Compound	Symmetry	System	experiment	Method	Remark	Highest optical phonon frequency at Γ [cm^-1]
rhombohedral ZnK4As2	R-3m	(0001) plane strained biaxially by -1%	-	GGA-PBEsol	without LO-TO splitting	324
tetragonal VTi2CN2	I4mm	-	-	GGA-PBEsol	without LO-TO splitting	669
NaCl-type ZnTe	-	-	ZnTe (F-43m): highest zone-centre phonon 176.8 cm⁻¹ (inelastic neutron scattering at room temperature)	GGA-PBEsol	without LO-TO splitting	86
cubic LiPd2Hf	Fm-3m	-	-	PET-OMAD-S (machine-learned potential)	without LO-TO splitting	377
rocksalt RbBr	Fm-3m	at 4.5 gigapascals	RbBr (Fm-3m): highest zone-centre phonon 88 cm⁻¹ (film, far-infrared transmission)	PET-OMAD-S (machine-learned potential)	without LO-TO splitting	131
GaN	-	(0001) plane strained biaxially by -0.75%	unstrained GaN (P63mc): highest zone-centre phonon 692 cm⁻¹ (300 K, inelastic x-ray scattering)	GGA-PBEsol	without LO-TO splitting	687
tetragonal W2TaMo	P4/mmm	-	-	GGA-PBEsol	without LO-TO splitting	236
fluorite-type LaH2	Fm-3m	-	-	r²SCAN	without LO-TO splitting	961
hexagonal PdNi3	P63/mmc	-	-	GGA-PBEsol	without LO-TO splitting	279
tetragonal BaHI	P4/nmm	-	-	PET-OMAD-S (machine-learned potential)	without LO-TO splitting	785
InSb	-	at 4 gigapascals	InSb (zincblende, F-43m) at ambient pressure: highest zone-centre phonon 179.6 cm⁻¹ (300 K, polarized micro-Raman)	GGA-PBEsol	without LO-TO splitting	193
tetragonal Ga2RuNb	I-4m2	-	-	PET-OMat-S (machine-learned potential)	without LO-TO splitting	234
tetragonal Ru2LaP2	I4/mmm	-	-	GGA-PBEsol	without LO-TO splitting	389
cubic ZnBa	Pm-3m	-	-	PET-OMAD-S (machine-learned potential)	without LO-TO splitting	103
hexagonal MoZrC2	P-6m2	-	-	PET-OMAD-S (machine-learned potential)	without LO-TO splitting	714
trigonal Zr2VCN2	P3m1	-	-	GGA-PBEsol	without LO-TO splitting	616